rhombohedral In2O3 / r2SCAN+D3(BJ) (remark: doubtful: it includes the strain energy of another functional's geometry) / formation energy: -1.85 eV per atom [experiment: formation enthalpy -925.92 kJ/mol (α, 298 K)]
cuprite (Cu2O) / r2SCANh / computed widest gap near the Fermi level: 1.563 eV / computed gap between filled and empty levels: 1.563 eV [experiment: band gap 2.17 eV (cuprite)]
Pt3GeSi (Cmcm) / DFT-PBEsol / density of states within about 0.4 eV of the Fermi level: 0.322 states/eV per atom
cuprostibite (Cu2Sb), (001) surface plane, 6.1 Å slab / PBE+D3(BJ) / work function: 4.71 eV
Sb2SSeTe (R3m, no. 160), 2D form, 3 layers thick / r2SCAN+D4 (remark: doubtful) / ionization potential: 4.96 eV
SiC (Imm2) / DFT (r2SCAN) / volume: 11.3 Å³ per atom [experiment: SiC (R3m): volume 10.36 Å³/atom (diffraction)]
PtNiCuAl3 (P4mm) / SevenNet-l3i5 (machine-learned potential) / elastic constant C11: 127.1 GPa / elastic constant C12: 151.0 GPa / elastic constant C13: 140.9 GPa / elastic constant C33: 188.9 GPa / elastic constant C44: 52.97 GPa
ZrTiSi2 (Pmn21, no. 31), neutral Zr monovacancy (V_Zr), 32-atom host supercell / DFT-PBE / mean outward shift of the defect site's first shell of neighbours: -0.078 Å / largest shift of a host atom: 0.122 Å
HgMg3S2Se2(11-20) (P3m1, no. 156), 10.4 Å slab / MACE-MPA-0 (machine-learned potential) / surface energy: 0.37 J/m²
SnGe2SiO8 (P2, no. 3) / DFT-PBEsol / volume: 9.5 Å³ per atom
TaW3S8 (Cm, no. 8), 2D form, 2 layers thick / DFT (LDA) / work function: 5.94 eV
LaYScAlO6 (I-4) / DFT-PBEsol / density: 5.738 g/cm³ / mean distance to the nearest neighbour: 2.007 Å / mean distance from Al to its 6 nearest neighbours: 1.899 Å / mean distance from Sc to its 6 nearest neighbours: 2.049 Å
L12 ScIr3 (Pm-3m), (111) surface, 6.7 Å film / DFT-PBE / computed band gap: 0.00 eV
Cd2Zn2TeSe3 (R3m) / DFT (r2SCAN) / mean electron effective mass: 0.10 electron masses
NbMoSe4 (P-6m2), neutral Mo-on-Nb antisite, 24-atom cell, from the pure elements / DFT (LDA) (remark: doubtful: it includes the strain energy of another functional's geometry) / formation energy: 0.64 eV
W2MoS3Se3, 2D form / hybrid DFT (HSE06) / computed band gap: 2.18 eV
GeBiSbTe4 (R3m, no. 160) / rev-vdW-DF2 / formation energy: -0.15 eV per atom
IrWO5 (Pm, no. 6) / revPBE / density of states within about 0.4 eV of the Fermi level: 0.285 states/eV per atom / largest spin moment on one atom: 0.000 μB
BaLi2GeS4 (I-42m, no. 121), neutral Ba monovacancy (V_Ba), 32-atom host supercell / DFT-PBE / net spin moment of the cell: 1.915 μB / largest spin moment on one atom: 0.116 μB
Nb2AsP (P1, no. 1), Mo incorporated on the Nb sublattice (Mo_Nb) (site 2 of 4), substituted fraction x = 1/12 / DFT (r2SCAN) / lattice constant a: 3.382 Å / lattice constant b: 6.251 Å / lattice constant c: 6.801 Å / mean distance from the doped site to its 6 nearest neighbours: 2.551 Å / change in volume per atom: -0.872 %
ilmenite-type MnNiO3 (R-3), (0001) surface, 9.1 Å film / DFT-PBE (remark: not the ground state; doubtful) / largest spin moment on one atom: 2.495 μB
TaTi2Se6, 2D form / DFT (LDA) / work function: 5.32 eV
Si9C (Imm2), (100) surface, 3.7 Å film / DFT-PBEsol / surface energy: 1.11 J/m²
FeCoB (Fmmm), (110) surface, 5.3 Å film / DFT (r2SCAN) / work function: 4.15 eV